Computed values

We ran DFT-HSE06 on orthorhombic ZrPN3 [#38] (using the TiPN3 cell parameters) and found that its calculated E_g is 1.82 eV.

We ran DFT-PBE on Ti2RuIrO8 [Cmm2] (-2% uniaxial strain along [010]) and found that its calculated E_g is 0.00 eV.

We ran DFT-PBEsol on GaInAsN [Pmm2] and found that its calculated E_g is 0.00 eV.

When MgNbSc2 [Pmm2] (at 8 GPa) is calculated with SCAN, the calculated E_g is 0.00 eV.

We ran TPSS on TiTaSiGe [Pmmm] and found that its calculated E_g is 0.00 eV.

When cubic ZnS is calculated with DFT-PBEsol, the calculated E_g is 2.08 eV. Experimentally, it has a band gap of 3.67 eV (cubic, 298 K).

When rutile MgF2 [P42/mnm] (at 10 GPa) is calculated with GW (G0W0@PBEsol), the calculated E_g is 12.07 eV. Measurements on MgF2 (P42/mnm) at ambient pressure find a band gap of 12.0 eV.

When B2 AuZn [Pm-3m] (+2% biaxial strain in the (001) plane, other dimensions held) is calculated with DFT-PBEsol, the calculated E_g is 0.00 eV. In the lab, unstrained AuZn (CsCl type, Pm-3m) shows a band gap of 0 eV (a metal, no gap).

We ran GW (G0W0@PBE) on trigonal ordered Mg0.5Zn0.5O [#156] and found that its calculated E_g is 3.41 eV. Experiment gives Mg0.5Zn0.5O (alloy) a band gap of 4.5 eV (film).

When hexagonal ZnKP [#194] is calculated with GW (G0W0@PBEsol), the calculated E_g is 1.45 eV.

When orthorhombic Zn2CdMgO4 [#38] is calculated with PBE+D3(BJ), the calculated E_g is 0.76 eV.

When trigonal ordered InSe0.75S0.25 [#156] is calculated with DFT-HSE06, the calculated E_g is 1.23 eV.

When SrCuF3 [P2/m] is calculated with DFT-PBE, the calculated E_g is 2.36 eV.

When hexagonal Ag2O [P-3m1] (+4.5% biaxial strain in the (0001) plane, other dimensions held) is calculated with DFT (LDA), the calculated E_g is 0.00 eV. In the lab, unstrained Ag2O (Pn-3m) shows a band gap of 1.4 eV.

When monoclinic NbTaO5 [#10] is calculated with DFT-r2SCAN, the calculated E_g is 2.95 eV.

When cubic BaF2 is calculated with GW (G0W0@PBE), the calculated E_g is 9.49 eV. Experiment gives BaF2 (Fm-3m) a band gap of 10.5 eV.